DFT results

Within PBE, ε-Ti$_{2}$N is found to have a volume of 12 Å³ per atom. When Ti2N (P42/mnm) is measured, the volume is 12.37 Å³/atom (diffraction). Within PBE, the (11-20) surface of In5PAs2Sb2 (R3m) (8.9 Å film) is found to have a surface energy of 0.4 J/m². The (010) surface of TlVO$_{3}$ (No. 57) (film thickness 5.5 Å) was studied in PBEsol, where its electron affinity equals 4.0 eV. Within PBE+D3(BJ), VMn$_{3}$O$_{8}$ (No. 166) is found to have a density of states within about 0.4 eV of the Fermi level of 0.311 states/eV per atom, a spin polarisation near the Fermi level of 32.82 % and a largest spin moment on one atom of 2.886 μB. Within PBEsol, the (001) surface of rock-salt BaSe (No. 225) (film thickness 6.6 Å) is found to have a surface energy of 0.3 J/m². Within WC, TiTaSi$_{4}$ (No. 12) is found to have a density of states within about 0.4 eV of the Fermi level of 0.417 states/eV per atom. Within PET-MAD-S 1.6+D3(BJ) (machine-learned potential), ordered In$_{0.5}$Ga$_{0.5}$Se$_{0.5}$Te$_{0.5}$ (No. 8) is found to have a volume of 30 Å³ per atom. Within r2SCAN+rVV10, a sheet of SnO (Pmn21) (4 layers) is found to have an electron affinity of 3.3 eV. When SnO (P4/nmm) is measured, the electron affinity is 3.8 eV (printed film about 4 nm thick, UPS). Within BLYP, the (11$\bar{2}$0) surface of TiAl (No. 187) (film thickness 10.1 Å) is found to have a density of states within about 0.2 eV of the Fermi level of 0.894 states/eV per atom. orthorhombic PdSi was studied in rev-vdW-DF2, where its density of states within about 0.2 eV of the Fermi level equals 0.277 states/eV per atom. Cd$_{Al}$ in AlBN$_{2}$ (No. 8) (doped with 12.5% cadmium) was studied in HSE06 (remark: doubtful: a missing or small moment may come from starting with too little spin, or none), where its calculated widest gap near the Fermi level equals 3.665 eV, its calculated gap between filled and empty levels equals 0.000 eV, its net spin moment of the cell equals 0.000 μB and its largest spin moment on one atom equals 0.000 μB. The (11$\bar{2}$0) surface of FePd (No. 166) (film thickness 8.0 Å) was studied in PBEsol, where its density of states within about 0.2 eV of the Fermi level equals 0.844 states/eV per atom and its spin polarisation near the Fermi level equals -67.27 %. Within PBE, the (001) surface of clinopyroxene MgGeO3 (C2/c) (10.2 Å film) (remark: doubtful: it includes the strain energy of another functional's geometry) is found to have a surface energy of 1.0 J/m². The (100) surface of LaCu2Ge2 (I4/mmm) (8.5 Å film) was studied in PBE, where its density of states within about 0.2 eV of the Fermi level equals 0.521 states/eV per atom. Hf2SnGeO8 (Immm) was studied in LDA, where its formation energy equals -3.0 eV per atom. Cu substituting for Hg in wurtzite HgS (P63mc) (1 in 18) was studied in PBE+D3 (remark: doubtful), where its net spin moment of the cell equals 0.358 μB and its largest spin moment on one atom equals 0.094 μB. ordered LiTa$_{0.5}$Nb$_{0.5}$O$_{3}$ (No. 146) was studied in PBE, where its elastic Debye temperature equals 506.1 K. Within SCAN, the (11$\bar{2}$0) surface of Cd$_{2}$PCl (No. 156) (film thickness 8.6 Å) is found to have an electron affinity of 4.4 eV. matlockite PbFCl was studied in HSE06@PBE, where its calculated smallest direct gap equals 4.508 eV. As measured, it has a band gap of 5.2 eV (single crystal, reflection spectroscopy). The (001) surface of CoNiSi$_{4}$ (No. 12) (film thickness 12.9 Å) was studied in PBEsol, where its surface energy equals 2.0 J/m². InGa2AlO6 (R3) was studied in TPSS (remark: doubtful: it includes the strain energy of another functional's geometry), where its energy of mixing from In3AlO6 and Ga3AlO6 in the R3 structure equals 17.99 meV/atom. InW (No. 221) was studied in PET-OMat-S (machine-learned potential), where its energy of mixing from W and In in the Im-3m structure equals 964.9 meV/atom. A two-dimensional crystal of CuTe$_{2}$Cl (No. 14) (1-layer) was studied in LDA, where its electron effective mass equals 1.57 electron masses. Within PW91, ordered Mo$_{0.25}$W$_{0.75}$ (No. 139) (with +1% equibiaxial strain applied parallel to (001)) (remark: doubtful) is found to have a density of states within about 0.4 eV of the Fermi level of 0.526 states/eV per atom.